Calculated properties

DFT (r2SCAN) predicts that potassium iridium vanadium oxide (KIrV2O8) (C2/m) has an average volume of potassium atoms by Bader partitioning of 20.5 Å^3, an average volume of iridium atoms by Bader partitioning of 10.9 Å^3, an average volume of vanadium atoms by Bader partitioning of 7.9 Å^3 and an average volume of oxygen atoms by Bader partitioning of 16.7 Å^3.

DFT (r2SCAN) predicts that intermetallic MgVRh (P4/nmm) has a real part of the dielectric constant at a wavelength of 633 nm of -7.6 and an imaginary part of the dielectric function at 633 nm of 32.

DFT (r2SCAN) predicts that Y3Sc5 (Pmm2) has a net magnetic moment μ of 0.65 μB per atom.

r²SCAN+U+rVV10 predicts that rubidium magnesium chromium chloride (RbMgCrCl6) (P312) has an electron density-of-states effective mass of 9.8 m_e, an effective conduction band density of states (300 K) of 7.7e+20 per cm³, an energy of the next same-spin conduction band above the lowest conduction band of 0.00 eV, an exchange splitting between the conduction band minima of the two spin channels of 1.29 eV, a hole effective mass of 8.6 m_e and a hole DOS mass mdh of 5.5 m_e.

HSE06+SOC gives BiAsTe3 (P21/m) a maximum hole effective mass over all directions of 2.3 m_e, a hole DOS mass mdh of 1.9 m_e and an effective density of states in the valence band at 300 K of 6.6e+19 per cm³.

DFT (r2SCAN) gives intermetallic Nb6MoSn (Pm-3) a 4d-projected electron count per Nb site in the occupied bands of 4.3, a mean energy of the filled niobium 4d states measured from the Fermi level of -1.96 eV, a 4d-projected electron count per Mo site in the occupied bands of 5.2, a mean energy of the filled molybdenum 4d states measured from the Fermi level of -1.98 eV, a 5s-projected electron count per Sn site in the occupied bands of 1.2 and a mean energy of the filled tin 5s states measured from the Fermi level of -8.62 eV.

DFT (r2SCAN) predicts that Hf4Se5S (C2/m) has a N(EF) with SOC of 0.21 per eV per atom.

DFT (r2SCAN) gives intermetallic LaPd2Sn2 (I4/mmm) a shortest Pd–Sn distance of 2.65 angstrom and a shortest La–Pd distance of 3.54 angstrom.

DFT (r2SCAN) gives W2RhPt6 (C2/m) a reflectance at a wavelength of 450 nm of 64 %, a reflectance at a wavelength of 550 nm of 65 %, a reflectance at a wavelength of 633 nm of 66 % and a reflectance at a wavelength of 650 nm of 66 %.

hybrid DFT (HSE06) predicts that rubidium potassium manganese bromide (Rb2KMn3Br9) (R-3m) has a computed min. direct gap of 4.55 eV.

DFT (r2SCAN) predicts that monoclinic Ce3Al has an average volume per atom of 26.4 Å³ per atom. In experiments on it, the volume is 28.43 Å³/atom (diffraction).

DFT (r2SCAN) gives intermetallic Hf2MnZn (P4/mmm) an orbital-resolved DOS at EF for Hf 5d (eV⁻¹ per Hf atom) of 0.64, an orbital-resolved DOS at EF for Mn 3d (eV⁻¹ per Mn atom) of 0.96 and an orbital-resolved DOS at EF for Zn 3d (eV⁻¹ per Zn atom) of 0.013.